DFT results

Calculations on Sb₂S₃ (R3̄c) with r²SCAN yield a cell volume per atom of 28.1 Å^3/atom. When Sb2S3 (Pnma) is measured, the volume is 24.41 Å³/atom (diffraction).
With HSE06, we obtain for MgAg₂GeTe₄ (C2) a cell volume per atom of 32.0 Å^3/atom.
With PET-OMAD-S (machine-learned potential), we obtain for HgSnSTe (P4/mmm) (under 2 GPa) a cell volume per atom of 24.8 Å^3/atom.
With GGA-PBEsol, we obtain for CmPt2 (Fd-3m) (+0.5% uniaxial strain along [111]) a cell volume per atom of 18.5 Å^3/atom.